Calculated properties

[HSE06+D3(BJ)] SrAg4CdO4 [C2, monoclinic]: theoretical largest Eg near the Fermi energy = 1.641 eV, theoretical occupied-unoccupied gap = 1.641 eV
[DFT (PBE)] ordered In0.75Ga0.25N [P63mc, hexagonal], neutral In_Ga, 32-atom cell: theoretical largest Eg near the Fermi energy = 0.211 eV, theoretical occupied-unoccupied gap = 0.211 eV
[PBE+D3] ordered GaTe0.25Se0.75 [P3m1, trigonal]: theoretical largest Eg near the Fermi energy = 0.624 eV, theoretical occupied-unoccupied gap = 0.624 eV
[HSEsol] WMoS3Te [P3m1], Nb substituting for W, under -1.5% of biaxial strain in the (0001) plane (on the ordered crystal's own axes), 1 in 4: theoretical largest Eg near the Fermi energy = 0.608 eV, theoretical occupied-unoccupied gap = 0.000 eV
[DFT (PBEsol)] ordered Sn0.75Ge0.25O2 [Cmmm, orthorhombic]: theoretical largest Eg near the Fermi energy = 0.586 eV, theoretical occupied-unoccupied gap = 0.586 eV
[HSE06@PBE] ordered Ge0.1Si0.9 [R3m, rhombohedral], neutral Si_Ge, 40-atom cell: theoretical largest Eg near the Fermi energy = 1.124 eV, theoretical occupied-unoccupied gap = 1.124 eV
[PBEsol+D3(BJ)] wurtzite AlN [P63mc], Pb substituting for Al, under -1.5% of biaxial strain in the (0001) plane, 1 in 18: theoretical largest Eg near the Fermi energy = 2.046 eV, theoretical occupied-unoccupied gap = 0.000 eV [lab value: undoped AlN (wurtzite, P63mc): band gap 6.23 eV]
[PBE+D3(BJ)] HfSn2S5Se [P3m1, trigonal], P_Se, 1 in 4 (remark: doubtful: the moment doesn't fit the electron count, so bands are partly filled on this k-mesh): theoretical largest Eg near the Fermi energy = 0.294 eV, theoretical occupied-unoccupied gap = 0.000 eV
[DFT-LDA] MgV2O6 [Amm2, orthorhombic], N_O (1-fold site), 1 in 24 (remark: doubtful): theoretical largest Eg near the Fermi energy = 0.949 eV
[GFN1-xTB (tight binding)] GeSi11 [P3m1, trigonal]: theoretical largest Eg near the Fermi energy = 0.398 eV, theoretical occupied-unoccupied gap = 0.398 eV
[hybrid DFT (HSE06)] In2Ga2SSe3 [P3m1, trigonal], Cd_Ga (next to 1 Ga and 3 Se), 25% Cd: theoretical largest Eg near the Fermi energy = 0.691 eV, theoretical occupied-unoccupied gap = 0.000 eV
[PBE0] WMo3Te8 [Imm2]: theoretical largest Eg near the Fermi energy = 1.857 eV, theoretical occupied-unoccupied gap = 1.857 eV
[PBE0] zincblende Si0.5Ge0.5 [F-43m, cubic]: theoretical largest Eg near the Fermi energy = 1.935 eV, theoretical occupied-unoccupied gap = 1.935 eV [lab value: Si0.5Ge0.5 (alloy, amorphous): optical gap 1.45 eV (film, hydrogenated a-Si,Ge:H, about 50 at.% Ge, glow discharge, Tauc plot)]
[HSE06@PBE] HfZrSi2O8 [I-4m2, tetragonal], neutral V_O (site 1 of 2), 36-atom cell: theoretical largest Eg near the Fermi energy = 4.206 eV, theoretical occupied-unoccupied gap = 4.206 eV
[HSE06@PBE] monoclinic LiBO2, neutral V_O (4-fold site), 32-atom cell: theoretical largest Eg near the Fermi energy = 4.282 eV, theoretical occupied-unoccupied gap = 4.282 eV [lab value: undoped LiBO2 (P21/c): optical gap 7.56 eV (vacuum-UV transmission cutoff)]
[hybrid DFT (HSE06)] TiSnS4 [I-4, tetragonal], neutral Ti_Sn, 30-atom cell: theoretical largest Eg near the Fermi energy = 2.128 eV, theoretical occupied-unoccupied gap = 2.128 eV
[hybrid DFT (HSE06)] Ge3Si3N8 [Pm], In substituting for Si (site 2 of 3), 1 in 6: theoretical largest Eg near the Fermi energy = 3.467 eV, theoretical occupied-unoccupied gap = 0.000 eV, net spin magnetic moment per cell = 0.996 μ_B, maximum site-projected spin moment = 0.241 μ_B
[vdW-DF2] B6C3SeS2, sheet: theoretical largest Eg near the Fermi energy = 1.716 eV, theoretical occupied-unoccupied gap = 1.716 eV
[DFT-LDA] PbFCl-type CaFBr, neutral O_i, 24-atom cell: theoretical largest Eg near the Fermi energy = 2.366 eV, theoretical occupied-unoccupied gap = 2.366 eV
[hybrid DFT (HSE06)] Al3B5N8 [Cm], S substituting for N (site 4 of 6), 1 in 16 (remark: doubtful): theoretical largest Eg near the Fermi energy = 1.387 eV
[r²SCAN+rVV10] ordered AlP0.75As0.25 [Amm2, orthorhombic], S_P (site 2 of 2), 1 in 18: theoretical largest Eg near the Fermi energy = 1.558 eV, theoretical occupied-unoccupied gap = 0.000 eV
[DFT-LDA] YAl3N4 [Cm, monoclinic], C_N (site 3 of 8), 6.25% C: theoretical largest Eg near the Fermi energy = 1.765 eV, theoretical occupied-unoccupied gap = 0.162 eV
[HSE06@PBE] MgZn2S3 [P3m1, trigonal], neutral V_S (next to 4 Zn), under +1% of biaxial strain in the (0001) plane ({111} on the underlying cubic axes), 24-atom cell: theoretical largest Eg near the Fermi energy = 2.265 eV, theoretical occupied-unoccupied gap = 2.265 eV
[DFT (PBE)] Ge5SiAsP5, S_P (site 2 of 5) in a sheet, 10% S: theoretical largest Eg near the Fermi energy = 1.256 eV, theoretical occupied-unoccupied gap = 0.000 eV
[DFT (r2SCAN)] Au2O in the cuprite structure, neutral V_Au, 24-atom cell: theoretical largest Eg near the Fermi energy = 0.418 eV, theoretical occupied-unoccupied gap = 0.000 eV
[MS2] In3GaSe2S2 [P3m1]: theoretical largest Eg near the Fermi energy = 0.828 eV, theoretical occupied-unoccupied gap = 0.828 eV
[GLLB-SC] WMo3Se4Te4 [Imm2]: theoretical largest Eg near the Fermi energy = 1.192 eV, theoretical occupied-unoccupied gap = 1.192 eV
[GLLB-SC] Mo2S2SeTe [P3m1, trigonal]: theoretical largest Eg near the Fermi energy = 0.481 eV, theoretical occupied-unoccupied gap = 0.481 eV
[DFT (PBE)] half-Heusler ZrPtSn, Pb_Sn, 1 in 16: theoretical largest Eg near the Fermi energy = 0.960 eV, theoretical occupied-unoccupied gap = 0.960 eV
[HSE06@PBE] AlPS4 [P222], F substituting for S (site 2 of 2), 1 in 16: theoretical largest Eg near the Fermi energy = 1.844 eV, theoretical occupied-unoccupied gap = 1.558 eV, net spin magnetic moment per cell = 1 μ_B, maximum site-projected spin moment = 0.201 μ_B
[DFT-LDA] ordered CdTe0.5Se0.5 [C222, orthorhombic], under -3.6% of biaxial strain in the (110) plane ({100} on the underlying cubic axes): theoretical largest Eg near the Fermi energy = 0.233 eV, theoretical occupied-unoccupied gap = 0.233 eV
[hybrid DFT (HSE06)] GeSc2SeTe3 [Imm2, orthorhombic], neutral V_Se, 35-atom cell (remark: doubtful): theoretical largest Eg near the Fermi energy = 0.624 eV, net spin magnetic moment per cell = 0.000 μ_B